First-principles data

triclinic Cu₅Au₄Al [P1̄, No. 2]
functional: r2SCAN+rVV10
K0: 163 GPa

orthorhombic ZnSb
functional: r2SCAN
K0: 55 GPa
experimental value: bulk modulus 54.8 GPa (roughly, at 300 K, from ultrasonic elastic constants)

monoclinic Bi₁₆CdNi₇O₄₈ [C2/m, No. 12]
functional: r2SCAN+U
K0: 149 GPa

La2PI2 [P-3m1]
functional: r2SCAN+rVV10
K0: 28 GPa

rhombohedral TcFe₁₂ [R3̄, No. 148]
functional: r2SCAN
K0: 165 GPa

Mg2NiO3 [C2/m]
functional: r2SCAN+U
K0: 181 GPa

triclinic PdB₁₂S₁₁O₅₄ [P1, No. 1]
functional: r2SCAN+rVV10
K0: 39 GPa

orthorhombic Sc₂Nb₃Si₃ [Amm2, No. 38]
functional: r2SCAN
K0: 147 GPa